Computed values

formula, symmetry, system, theory, remark, result, expt.
ordered Mg0.625Zn0.375S, Pm, -, revPBE0, -, calculated smallest direct gap 4.737 eV, -
PbBe2ZnSe4, Pm, -, GGA-PBEsol, -, formation energy -0.49 eV per atom, -
Ti2MoCN2, I4mm, at 8 GPa, HSE06, -, density of states within about 0.4 eV of the Fermi level 0.313 states/eV per atom, -
In2AlBAs4, Amm2, -, TPSS, -, calculated band gap 0.00 eV, -
ScRh5Sb, P4/mmm, -, GGA-PBEsol, -, volume 16.0 Å³ per atom, -
δ′-Ti2N, I41/amd, -, r²SCAN, -, volume 12.6 Å³ per atom, volume = 12.58 Å³/atom (diffraction)
titanite-type CaGe2O5, C2/c, +2.4% biaxial strain in the (100) plane, r²SCAN, -, longest distance from O to its first shell of neighbours 1.975 Å; strain normal to the (100) plane -1.081 %, -
kesterite CdCu2GeSe4, I-4, -, HSE06, -, formation energy -0.47 eV per atom, -
Hf4SnS10, C2/m, -, rev-vdW-DF2, -, volume 22.3 Å³ per atom, -
BaIn3, Pm-3m, -, GGA-PBEsol, -, calculated band gap 0.00 eV, -
InSbF6, R-3, on the lattice of InAsF6, r²SCAN, doubtful: two programs disagree under PBEsol, mean electron effective mass 0.87 electron masses, -
Mg2TiO4 (dimagnesium titanate), Imma, at 12 GPa, HSE06, -, longest distance from Mg to its first shell of neighbours 2.073 Å; change in volume -6.563 %, -
BP (boron monophosphide), P63/mmc, -1.5% biaxial strain in the (0001) plane, rev-vdW-DF2, -, mean electron effective mass 0.46 electron masses, "unstrained BP (zincblende, F-43m): electron mass = 0.67 m_e (300 K)"
TiRuSb2O8, Amm2, -, SevenNet-0 (machine-learned potential), -, formation energy -1.55 eV per atom, -
Nb5Mo3, P4/mmm, -1.6% uniaxial strain along [001], r²SCAN, -, mean transverse strain 0.415 %, -
CeRu2BP, Cmcm, -, GGA-PBEsol, -, density of states within about 0.2 eV of the Fermi level 1.055 states/eV per atom; shear modulus (Hill average) 69.86 GPa; Young's modulus (Hill average) 187.6 GPa; Poisson's ratio (Hill average) 0.343; longitudinal speed of sound in a polycrystal 5.867 km/s; transverse speed of sound in a polycrystal 2.870 km/s, -